Calculated properties

We ran PBEsol on CaSrNb2O6 in P4/mmm, no. 123 and found that its second-order elastic constant C44 is 46.79 GPa, its Poisson's ratio (Voigt–Reuss–Hill average) is 0.321, its aggregate compressional wave velocity VP is 7.445 km/s, its transverse acoustic velocity vT in polycrystalline form is 3.824 km/s and its ΘD (elastic) is 545.1 K. When Pd in Fm-3m, no. 225 is calculated with LDA, the second-order elastic constant C44 is 81.42 GPa, the Poisson's ratio (Voigt–Reuss–Hill average) is 0.387, the aggregate compressional wave velocity VP is 4.919 km/s, the transverse acoustic velocity vT in polycrystalline form is 2.112 km/s and the ΘD (elastic) is 293.5 K. In experiments on it, the C44 is 71.6 GPa (single crystal, 298 K), the Poisson's ratio is 0.39 (296 K, annealed), the longitudinal speed of sound is 4.68 km/s (polycrystal), the transverse speed of sound is 1900 m/s (fcc) and the Debye temperature is 274 K (compiled low-temperature limit). When Li6FePb2 in P-62m, no. 189 is calculated with MACE-MPA-0 (machine-learned potential), the second-order elastic constant C44 is 2.09 GPa and the Poisson's ratio (Voigt–Reuss–Hill average) is 0.346. When RbMgBi in P4/nmm, no. 129 (using the KMgBi cell parameters) is calculated with PET-OMAD-S (machine-learned potential), the second-order elastic constant C44 is 7.54 GPa, the Poisson's ratio (Voigt–Reuss–Hill average) is 0.298, the aggregate compressional wave velocity VP is 2.786 km/s, the transverse acoustic velocity vT in polycrystalline form is 1.495 km/s and the ΘD (elastic) is 155.1 K. When Cu in Fm-3m, no. 225 is calculated with AM05, the second-order elastic constant C44 is 94.84 GPa, the Poisson's ratio (Voigt–Reuss–Hill average) is 0.336, the aggregate compressional wave velocity VP is 5.104 km/s, the transverse acoustic velocity vT in polycrystalline form is 2.539 km/s and the ΘD (elastic) is 377.6 K. When Cu (Fm-3m) is measured, the C44 is 75.3 GPa, the Poisson's ratio is 0.33 (fcc, polycrystal), the longitudinal speed of sound is 5010 m/s (298 K, rolled), the transverse speed of sound is 2310 m/s, or 2.31 km/s (fcc, polycrystal) and the Debye temperature is 315 K (fcc). We ran Stillinger-Weber (force field) on CdZnSSe in P3m1, no. 156 and found that its second-order elastic constant C44 is 31.52 GPa, its Poisson's ratio (Voigt–Reuss–Hill average) is 0.268, its aggregate compressional wave velocity VP is 4.744 km/s, its transverse acoustic velocity vT in polycrystalline form is 2.672 km/s and its ΘD (elastic) is 307.6 K. When Hg3Se2Te in P3m1, no. 156 is calculated with PET-OMat-S (machine-learned potential), the second-order elastic constant C44 is 11.52 GPa, the Poisson's ratio (Voigt–Reuss–Hill average) is 0.338, the aggregate compressional wave velocity VP is 2.724 km/s, the transverse acoustic velocity vT in polycrystalline form is 1.347 km/s and the ΘD (elastic) is 140.6 K. We ran PBEsol on Hg5SSe2Te2 in R3m, no. 160 (remark: doubtful) and found that its second-order elastic constant C44 is 12.11 GPa, its Poisson's ratio (Voigt–Reuss–Hill average) is 0.388, its aggregate compressional wave velocity VP is 2.815 km/s, its transverse acoustic velocity vT in polycrystalline form is 1.205 km/s and its ΘD (elastic) is 130.0 K. We ran MACE-MPA-0 (machine-learned potential) on Hf3TiCN3 in I4mm, no. 107 and found that its second-order elastic constant C44 is 163.3 GPa, its Poisson's ratio (Voigt–Reuss–Hill average) is 0.242, its aggregate compressional wave velocity VP is 6.717 km/s, its transverse acoustic velocity vT in polycrystalline form is 3.919 km/s and its ΘD (elastic) is 575.9 K. We ran r²SCAN on γ′-Co4N and found that its second-order elastic constant C44 is 39.62 GPa, its maximum local spin moment is 2.085 Bohr magnetons, its Poisson's ratio (Voigt–Reuss–Hill average) is 0.363, its aggregate compressional wave velocity VP is 6.306 km/s, its transverse acoustic velocity vT in polycrystalline form is 2.923 km/s and its ΘD (elastic) is 452.0 K. In experiments on Co4N (Pm-3m), the ordered moment is 1.43 μB (film, for Co, 300 K, XMCD). We ran LDA on bcc Na and found that its second-order elastic constant C44 is 7.54 GPa and its Poisson's ratio (Voigt–Reuss–Hill average) is 0.315. Experiment gives it a C44 of 4.3 GPa (bcc, single crystal) and a Poisson's ratio of 0.342 (bcc). We ran PBEsol on Sn2SeTe in P4/mmm, no. 123 (at a pressure of 1.5 GPa) and found that its second-order elastic constant C44 is 13.72 GPa, its Poisson's ratio (Voigt–Reuss–Hill average) is 0.281, its aggregate compressional wave velocity VP is 3.822 km/s, its transverse acoustic velocity vT in polycrystalline form is 2.110 km/s and its ΘD (elastic) is 230.4 K.